Calculated properties

Ga2La4O9 cuspidine, site: La4 by PBEsol ΔSCF, scaled to measurement => estimated energy of Ce³⁺'s lowest 4f-5d absorption 3.12 eV
Ni2Pd (I41/amd) by DFT-r2SCAN => largest atomic moment 0.95 μB, magnetisation 0.64 T, size of the spin polarisation at Fermi level 78 %, lead of parallel spins over the best other order 44 meV per magnetic atom
Ag2HgSnTe4 (I-42m) by DFT-HSE06 => calculated least direct gap 0.27 eV, calculated band gap with spin-orbit coupling 0.00 eV
ZnBe3Te4 (P-43m), neutral Zn vacancy by r²SCAN+rVV10 => change of the net moment by a vacancy 0.00 μB
N3Sc4 (R-3m) by DFT-r2SCAN => bulk modulus 144 GPa
Al31C16InS8Se8 (P1) by r²SCANh => formation energy -0.6 eV/atom
C5Hf4Ti (I4/m) by DFT-r2SCAN => density 11.31 g/cm³, energy above competing phases 35 meV/atom, cohesive energy 7.88 eV/atom, states at Fermi level 0.12 per eV per atom
Hg4MgTe5 (I-4), (100) facet by r²SCAN+rVV10 => semilocal ionisation energy 4.94 eV, semilocal electron affinity 4.58 eV
BiGd5Ni2 (I4/mcm), (001) facet by the study of a molecule's splitting in DFT (r²SCAN, on a path from the gas that only a learned potential relaxed) (remark: on the Gd side of (001)) => barrier to splitting gaseous H2 in r2SCAN 0 eV
IInS4Sb2 (C2/m) by DFT-r2SCAN => density 4.78 g/cm³, energy above competing phases 39 meV/atom, cohesive energy 3.01 eV/atom
Be2MgN2 (P-3m1) by r²SCAN+rVV10 => density 3.10 g/cm³, energy above competing phases -99 meV/atom, cohesive energy 5.10 eV/atom
F24FeTi7 (P-1) by r²SCAN+U => bulk modulus 14 GPa
Au4KSn6 (Fddd) by DFT-r2SCAN => formation energy -0.2 eV/atom
LiAlTe2 (I-42d) by G0W0@r²SCAN => calculated band gap by G0W0 3.72 eV
FeO4RhZn (Imma) by DFT-HSE06 => volume 11 Å³/atom
O3ScV (Ibca) by DFT-HSE06 => calculated least direct gap 2.54 eV, density 4.32 g/cm³, energy above competing phases 11 meV/atom
FeRh4Si2 (Pnma), (011) surface by DFT-r2SCAN => surface energy 2.2 J/m2
Mg2O8SrV2 (I41cd), (110) facet by DFT-r2SCAN => surface energy 1.3 J/m2
LiO2Sc (I41/amd) by r²SCAN+rVV10 => volume 10 Å³/atom
D019 Ir3W by DFT-PBEsol => net magnetic moment 0.0 μB/atom
Rb2Pd2Hg (R-3m) by r²SCAN+rVV10 => volume 39 Å³/atom
GeHfO5Sr (C2/c), (100) facet by DFT-r2SCAN => ionization energy 6.4 eV
BaMg2Bi2 (P-3m1) by DFT-HSE06 => calculated band gap 1.1 eV
β-FeSi2 by DD-r²SCANH => calculated band gap 1.2 eV; vs observed: band gap = 0.85 eV (β, direct)